{"formula": "trigonal InAlPAs", "sg": "P3m1, trigonal", "xc": "M06-2X", "calculated energy band gap [eV]": 3.9}
{"formula": "orthorhombic In3Al2As4Sb", "sg": "Imm2, orthorhombic", "xc": "DFT-r2SCAN", "conduction-band effective mass [mₑ]": 0.06}
{"formula": "KNaZnO2", "sg": "C2/c", "xc": "optB88-vdW", "remark": "doubtful: it includes the strain energy of another functional's geometry", "formation enthalpy [eV/atom]": -1.6}
{"formula": "orthorhombic CrW3Si8", "sg": "C222, orthorhombic", "xc": "PBEsol+DMFT", "largest long-lived d-shell local moment in the paramagnetic state [μB]": 0.154, "instantaneous d-shell moment (maximum over sites) [μB]": 1.858, "QP mass enhancement": 1.070}
{"formula": "monoclinic Hg2Pb2AsP2Sb", "sg": "C2, monoclinic", "xc": "DFT-PBEsol", "formation enthalpy [eV/atom]": 0.2}
{"formula": "orthorhombic YLuOs4Si4", "sg": "Cmmm, orthorhombic", "xc": "PET-OMAD-S (machine-learned potential)", "G_Hill [GPa]": 75.64, "Young's modulus (Voigt–Reuss–Hill average) [GPa]": 196.9, "frequency of the highest optical mode at Γ in the computed cell [cm-1]": 446.8, "energy of mixing ΔE_mix (reference states: YOs2Si2 and LuOs2Si2, both in space group I4/mmm) [meV atom⁻¹]": -0.218, "polycrystalline Poisson's ratio ν (Hill average)": 0.301, "polycrystalline longitudinal sound velocity [km s⁻¹]": 4.783}
{"formula": "MoNi2", "sg": "Fd-3m", "case": "on the lattice of NbNi2", "xc": "PET-OMat-S (machine-learned potential)", "frequency of the lowest Γ-point optical mode (negative values denote imaginary frequencies) [cm-1]": 96.57}
{"formula": "Y4GaN5", "sg": "Immm", "xc": "DFT-PBEsol", "remark": "without LO-TO splitting", "highest Γ-point phonon frequency [cm-1]": 604}
{"formula": "tetragonal Fr4Na4Te3Se", "sg": "I4mm, tetragonal", "case": "+1% strain applied along the [110] axis", "xc": "DFT-PBEsol", "calculated smallest valence-to-conduction band gap at the same k-point [eV]": 1.708}
{"formula": "Ba2SrNb2O8", "sg": "R-3m", "case": "on the lattice of Ba2SrV2O8", "xc": "DFT-PBEsol", "frequency of the lowest Γ-point optical mode (negative values denote imaginary frequencies) [cm-1]": -102.4, "mean electronic dielectric constant ε∞": 4.087, "polarization-averaged long-wavelength refractive index": 2.022, "birefringence (ne − no)": 0.046}
{"formula": "rhombohedral ScAlCO", "sg": "R-3m, rhombohedral", "xc": "DFT-PBEsol", "atomic volume [Å3/atom]": 11, "observed": "volume = 11.55 Å³/atom (293 K, diffraction)"}
{"formula": "trigonal ordered PbGe0.5Sn0.5", "sg": "P3m1, trigonal", "case": "(0001) biaxial strain, ε = -2.4%", "xc": "PET-OMat-S (machine-learned potential)", "remark": "without LO-TO splitting", "highest Γ-point phonon frequency [cm-1]": 171}
{"formula": "monoclinic AlGaTeSe2", "sg": "Cm, monoclinic", "xc": "r2SCAN+D3(BJ)", "frequency of the highest optical mode at Γ in the computed cell [cm-1]": 345.9}
{"formula": "monoclinic Zn3CdO2S2", "sg": "C2, monoclinic", "case": "(001) biaxial strain, ε = +1%", "xc": "DFT-HSE06", "atomic volume [Å3/atom]": 17}
{"formula": "rhombohedral In2BAlAs4", "sg": "R3m, rhombohedral", "xc": "DFT-r2SCAN", "formation enthalpy [eV/atom]": -0.1}
{"formula": "Al5P3Sb2", "sg": "R3m", "xc": "DFT-PBEsol", "remark": "doubtful: differences from other cells or methods may come from unequal k-meshes, smearings or other settings", "frequency of the lowest Γ-point optical mode (negative values denote imaginary frequencies) [cm-1]": 39.15}